First-principles data

trogtalite (cobalt diselenide) by optB88-vdW -> lattice constant a 5.858 Å [experiment: a = 5.859 Å]
hexagonal YMO (P63cm, No. 185) by r2SCAN+D3 -> volume 12.3 Å³ per atom [experiment: volume 12.41 Å³/atom (293 K, diffraction)]
LBO (LBO) by r2SCAN+rVV10 -> cohesive energy 6.48 eV per atom
ε-FeSi (P213) by revPBE+D3 -> elastic constant C33 455 GPa, elastic constant C44 177 GPa, elastic constant C66 177 GPa [experiment: C44 139.2 GPa (single crystal, 6.5 K, ultrasonic pulse-echo)]
paraelectric SbSI (Pnma) by r2SCAN0 -> theoretical least direct gap 3.32 eV [experiment: smallest direct gap 1.88 eV (paraelectric, along c, 298 K, E parallel to c, absorption edge)]
LiNb3O8 (P21/c) by HSE06+D3 -> volume 11.1 Å³ per atom [experiment: volume 11.39 Å³/atom (diffraction)]
ZrPd (Cmcm, No. 63) by LDA -> lattice constant a 3.298 Å, lattice constant b 10.212 Å, lattice constant c 4.290 Å
Co3O4 (Fd-3m) by HSE06+D3 (remark: D3 may have made this false; without LO-TO splitting) -> highest zone-center phonon frequency 756 cm⁻¹ [experiment: highest zone-centre phonon 691 cm⁻¹ (normal cubic spinel, Raman)]
monoclinic KLuW by HSEsol -> theoretical band gap 5.06 eV
scheelite-type LuLF by rVV10 -> bulk modulus 89 GPa [experiment: bulk modulus 85 GPa (tetragonal I4_1/a, Birch-Murnaghan fit to experimental P-V data)]
ytterbium dititanate (Fd-3m, No. 227) by r2SCAN+D3 -> volume 11.3 Å³ per atom [experiment: volume 11.48 Å³/atom (293 K, diffraction)]
spinel FeV2O4 by r2SCAN+D3 (remark: D3 may have made this false; in its own antiferromagnetic order) -> net magnetic moment 0.00 μB per atom [experiment: saturation moment per atom 0.279 μB (spinel, 4.2 K)]
chromium(III) sulphate (R-3, No. 148) by r2SCAN -> volume 12.4 Å³ per atom [experiment: volume 12.30 Å³/atom (diffraction)]
sodium nitrite (Imm2, No. 44) by r2SCAN0 (remark: the highest polar mode's) -> TO phonon at Γ 1456 cm⁻¹
CaZn2N2 (P-3m1, No. 164), based on the r2SCAN crystal structure by G0W0@r2SCAN -> theoretical least direct gap 2.00 eV [experiment: band gap 1.8 eV (trigonal P-3m1, powder, 300 K, diffuse reflectance)]
praseodymium orthoaluminate (R-3c, No. 167) by HSEsol -> bulk modulus 215 GPa
C15 YFe2 by r2SCAN -> lattice constant a 7.364 Å [experiment: a = 7.372 Å]
Co2TiSi (Fm-3m) by BEEF-vdW -> formation energy -0.65 eV per atom [experiment: formation enthalpy -245.6 kJ/mol (powder, 298 K, high-temperature direct synthesis calorimetry)]
calcium metavanadate (C2/m, No. 12) by r2SCAN0 -> lattice constant a 10.123 Å, lattice constant b 3.624 Å, lattice constant c 7.079 Å, cell angle β 103.28 degrees [experiment: a = 10.063, b = 3.674, c = 7.04 Å (powder, synchrotron X-ray diffraction, on the paper's own axes)]
NaCl-type ytterbium monophosphide by rev-vdW-DF2 -> net magnetic moment 0.00 μB per atom
ErAu (Pm-3m, No. 221) by vdW-DF2 -> lattice constant a 3.660 Å [experiment: a = 3.535 Å (CsCl type, 298 K)]
alpha-strontium orthophosphate by AM05 -> volume 12.8 Å³ per atom [experiment: volume 12.69 Å³/atom (diffraction)]
argyrodite-type Ag8SiS6 (Pna21, No. 33) by OFR2 (remark: it relaxed far from the starting structure) -> formation energy -0.23 eV per atom
silicon diphosphate (Pa-3, No. 205) by LDA (remark: the highest polar mode's) -> TO phonon at Γ 1218 cm⁻¹